Crystal; Space group; Case; Method; Remark; Result; lab value
4H-zinc sulphide(112̄0) surface; -; 5.7 Å film; DFT (PBE); -; ionization potential (IP) 6.20 eV; ZnS (phase not stated): ionisation energy = 7.5 eV
TaS; P-6m2; (11-20) surface, 8.2 Å film; PET-OMAD-S (machine-learned potential); -; surface energy 1.32 J/m²; -
Si₂TaTi(112̄0) surface; R3̄m; 7.1 Å film; DFT (PBEsol); -; "nearest-neighbor distance averaged over all atoms 2.491 Å; slab thickness d between the centres of the outermost atoms 5.908 Å; separation of the closest pair of atoms 2.437 Å"; -
hcp cadmium(0001) surface; -; 15.9 Å film; SCAN; doubtful: the k-mesh, or the interpolation on it, may be too coarse; WF 4.00 eV; Cd (P63/mmc): work function = 4.1 eV (average value)
cubic cadmium selenide; F4̄3m; -; PET-OMat-S+D3(BJ) (machine-learned potential); -; atomic volume 28.7 Å³ per atom; CdSe (P63mc): volume = 28.05 Å³/atom (diffraction)
Lu₂O₇ScTa; Ama2; -; DFT (PBEsol); -; formation enthalpy -3.43 eV atom⁻¹; -
ZrGeTe; P4/nmm; P substituting for Te, 1 in 8; DFT (PBE); -; energy of substitution 0.15 eV; -
CGeSiSn(112̄0) surface; R3m; 5.7 Å film; DFT (PBE); -; "nearest-neighbor distance averaged over all atoms 2.063 Å; slab thickness d between the centres of the outermost atoms 4.751 Å; separation of the closest pair of atoms 1.777 Å"; -